Q: What does DFT-PBEsol give for NpNi2Si2 in #139?
A: The volume is 14.3 Å³/atom.

Task: estimate the RPA@r2SCAN result for MgTaRu2 in #225 (remark: doubtful: it includes the strain energy of another functional's geometry).
Answer: formation energy -0.33 eV/atom

Task: estimate the PET-OMat-S (machine-learned potential) result for TaCoNiTi in F-43m.
Answer: lowest optical phonon at the zone centre (negative if imaginary) 78.45 cm⁻¹

Task: estimate the DFT (r2SCAN) result for Co3CuNi4 in #8 (remark: doubtful: it includes the strain energy of another functional's geometry).
Answer: formation energy 0.04 eV/atom

Q: What does vdW-DF give for LaAg3O4 in Pm-3n?
A: The density of states within about 0.4 eV of the Fermi level is 0.373 states/eV per atom.

Q: What does DFT-PBEsol give for Cu2CoGaSe4 in Fmm2 (spins up-up-down)?
A: The mean distance to the nearest neighbour is 2.340 Å.

Q: What does DFT (r2SCAN) give for cobalt sulfarsenide in #198?
A: The energy relative to the Pca21 structure is 4.82 meV/atom.

Task: estimate the OFR2 result for ordered Ge1.5Si1.5C2 in #44 (+1.5% shear strain between [010] and [100]).
Answer: reflectance at 589 nm 22.55 %, refractive index at 589 nm 2.754, extinction coefficient at 589 nm 0.361, refractive index at 193 nm 2.478 and extinction coefficient at 193 nm 2.822

Q: What does DFT-PBEsol give for triclinic CaGe2O5?
A: The volume is 11.4 Å³/atom.
Experimentally, CaGe2O5 (P-1) has a volume of 11.35 Å³/atom (diffraction).

Q: What does SOGGA give for VWMoPd in #107 (remark: doubtful: it includes the strain energy of another functional's geometry)?
A: The formation energy is -0.04 eV/atom.

Task: estimate the vdW-DF3-opt1 result for BaSrZn6In in #164 (P-3m1 order with 100% unlike pairs).
Answer: density of states within about 0.4 eV of the Fermi level 0.491 states/eV per atom

Q: What does DFT (r2SCAN) give for Pd2CuSn in #123?
A: The lowest optical phonon at the zone centre (negative if imaginary) is 93.49 cm⁻¹.

Task: estimate the rSCAN result for LiAlW2O8 in #164.
Answer: computed band gap 5.01 eV

Task: estimate the MEAM (force field) result for Pt4Ni5 in #139 (+1.6% biaxial strain in the (001) plane, other dimensions held).
Answer: energy relative to the unstrained cell 9.204 meV/atom and mean in-plane stress, positive in tension 6.907 GPa

Q: What does MS2 give for Ti2GeSiO8 in I-4 (on the lattice of Zr2GeSiO8) (remark: doubtful)?
A: The hole mass (harmonic mean over directions) is 1.843 m_e.

Q: What does DFT (r2SCAN) give for ordered Mg0.25Cd0.75Se0.5Te0.5 in #65?
A: The formation energy is -0.64 eV/atom.

Task: estimate the MN12-SX result for cubic magnesium germanide (-1% uniaxial strain along [001]).
Answer: computed band gap 0.65 eV
Measurements on unstrained Mg2Ge (CaF2 type, Fm-3m) find a band gap of 0.57 eV (indirect, optical).

Task: estimate the DFT-PBEsol result for Ti3Pt4 in #139.
Answer: density of states within about 0.2 eV of the Fermi level 0.783 states/eV per atom

Q: What does DFT (r2SCAN) give for silicon-V (started as Cmcm)?
A: The density is 3.120 g/cm³, the mean distance to the nearest neighbour is 2.467 Å, the lattice constant a is 2.645 Å, the lattice constant c is 2.467 Å and the shortest distance from Si to another atom is 2.467 Å.
Measurements on Si (phase not stated) find a density of 2.33 g/cm³ (77 K).

Q: What does PBEsol+DMFT give for AlB2-type NbB2 in P6/mmm?
A: The largest lasting moment of a d shell in the paramagnet is 0.039 μB, the largest instantaneous moment of a d shell is 1.677 μB and the mass enhancement of the quasiparticles is 1.064.

Q: What does DFT-PBEsol give for Fe14AlSn in #65 (+1% biaxial strain in the (010) plane)?
A: The volume is 11.7 Å³/atom.

Task: estimate the hybrid DFT (HSE06) result for Rb2K2AgAuP2 in Pm (+1.5% biaxial strain in the (010) plane, other dimensions held).
Answer: computed band gap 1.70 eV

Q: What does DFT-PBEsol give for In3Ga4P6As in #160?
A: The formation energy is -0.27 eV/atom.

Q: What does r2SCAN+rVV10 give for GeSiC3 in #160?
A: The formation energy is 0.61 eV/atom.